Simulation summary

DFT-r2SCAN run on Ni3PS4 (space group C2), wavelength: 633, thickness: 200 finished: reflectivity R(λ = 633 nm) = 36 %, −ε′/ε″ (633 nm) = 0.00, L* = 66, a* value = 2, color coordinate b* = -2, CIE 1976 a,b chroma = 2
DFT-r2SCAN run on Cs2SnBiAs (space group C2/m), temperature: 300 finished: r2SCAN-BTE phonon thermal conductivity at room temperature, maximised over all directions = 0.46 W m-1 K-1, isotopically pure average lattice thermal conductivity at room temperature (r2SCAN, BTE) = 0.31 W m-1 K-1, four-phonon scattering fraction for heat-carrying modes at room temperature from the Boltzmann transport equation with r2SCAN = 21 %, κ-weighted median phonon MFP (r2SCAN, BTE, 300 K) = 6.1 nm
DFT-HSE06 run on F5Lu2O4Re (space group C2/c) finished: calculated direct band gap = 5.56 eV
DFT-r2SCAN run on LiMgCdIn (space group F-43m) finished: width of the hyperbolic energy window = 0.00 eV, CIE 1976 a,b chroma = 2, L* = 92, a* value = -2, color coordinate b* = 0.00, lowest principal plasma energy = 5.69 eV
DFT-HSE06 run on Li2MgSnTe4 (space group I-4) finished: calculated direct band gap = 2.17 eV, calculated Eg (with SOC) = 1.71 eV
DFT-r2SCAN run on O3PbSn (space group R3c) finished: volume = 13.7 A^3/atom [experiment: O3PbSn (Fd-3m): volume = 15.39 Å³/atom (diffraction)]
at 0 K, r2SCAN run on HO3RbSe (space group P1) finished: largest component of the clamped Pockels tensor = 7.13 pm/V, clamped (n³r)_max = 29.0 pm/V, maximum ratio of clamped n³r to the dielectric constant in the field direction = 4.79 pm/V
DFT-r2SCAN run on Pd2SnYb (space group Fm-3m) finished: volume = 18.9 A^3/atom [experiment: volume = 17.60 Å³/atom (diffraction)]
r2SCAN+rVV10 run on CsSe4Y (space group P4/nbm) finished: net magnetization = 0.00 μB/atom
DFT-r2SCAN run on CuRhZr4 (space group P4/mmm) finished: calculated density = 7.58 g/cc, energy above the convex hull of competing phases = 25 meV atom⁻¹, E_coh = 5.70 eV atom⁻¹, N(EF) = 0.61 per eV per atom
DFT-r2SCAN run on Al3B10Mo2 (space group R-3m) finished: calculated density = 4.85 g/cc, energy above the convex hull of competing phases = 42 meV atom⁻¹, E_coh = 5.77 eV atom⁻¹, N(EF) = 0.30 per eV per atom
r2SCAN+rVV10 run on CLa2NO5Re (space group Pm) finished: calculated density = 6.71 g/cc, energy above the convex hull of competing phases = 347 meV atom⁻¹, E_coh = 6.47 eV atom⁻¹
DFT-r2SCAN run on Zn4Si2O7(OH)2·H2O (space group Imm2) finished: calculated density = 3.48 g/cc, energy above the convex hull of competing phases = 14 meV atom⁻¹, E_coh = 4.53 eV atom⁻¹ [experiment: density = 3.45 g/cm³ (hemimorphite, specific gravity)]
DFT-HSE06 run on LuS3Y (space group Cmcm) finished: calculated direct band gap = 2.02 eV
r2SCAN+rVV10 run on AgHgIS (space group P212121) finished: mh* along the heaviest direction = 7.26 mₑ, energy separation between the highest and second-highest valence bands at the VBM k-point = 0.09 eV, minimum energy separation to the next conduction band for states near the CBM = 1.02 eV, smallest energy separation to the next band among states near the valence band maximum = 0.00 eV
r2SCAN+rVV10 run on CuPbS3Y (space group Cmcm) finished: calculated density = 5.91 g/cc, energy above the convex hull of competing phases = -10 meV atom⁻¹, E_coh = 4.79 eV atom⁻¹ [experiment: CuPbS3Y (orthorhombic): density = 5.818 g/cm³ (calculated from X-ray cell)]